Crystal  Space group  Case  lab value  Functional  Result
Hf2CoCuSn2  P-4m2  -  -  DFT (r2SCAN)  computed direct gap E_g^dir 0.38 eV
Pd4Ca3NaN4  P4/mmm, tetragonal  -  -  r2SCAN+rVV10  current spin polarization P (majority minus minority) 0.0 %; √⟨v_F²⟩ 6.21 10⁵ m/s; minimum plasma frequency over all directions 1.50 eV; resistivity–mean free path product 11.5 10⁻¹⁶ Ω m²; resistivity × electron MFP, best axis 4.1 10⁻¹⁶ Ω m²; product of bulk resistivity and mean free path along the least favourable axis 126.3 10⁻¹⁶ Ω m²
NiMgSi  Pnma, orthorhombic  -  -  DFT (r2SCAN)  computed electronic band gap 0.00 eV
NbLiO3  Pnma, orthorhombic  -  NbLiO3 (R3c): volume 10.62 Å³/atom (293 K, diffraction)  hybrid DFT (HSE06)  V/N 10.5 Å³/atom
Cs2Hg3PbBi4  P-4m2  -  -  DFT (r2SCAN)  ΔE_f -0.22 eV/atom
half-Heusler PdMgSb  -  pH: 7  -  a Pourbaix diagram (r2SCAN, with tabulated energies of ions and oxides)  ΔG_pbx (pH 7, 1.23 V) 3.46 eV/atom; fraction of non-O, non-H atoms dissolved or released as gas at pH 7 and 1.23 V 17 %; volume ratio of oxygen-containing solid products to the parent phase at pH 7 and 1.23 V 1.2
SrLaNi4P4  P4/nmm  -  -  DFT (r2SCAN)  density ρ 5.91 g/cm3; decomposition energy (negative if stable) 18 meV per atom; cohesive energy 4.75 eV/atom; total DOS at the Fermi energy 0.65 per eV per atom
TlNaS2  I4_1/amd, tetragonal  -  -  hybrid DFT (HSE06)  computed direct gap E_g^dir 2.15 eV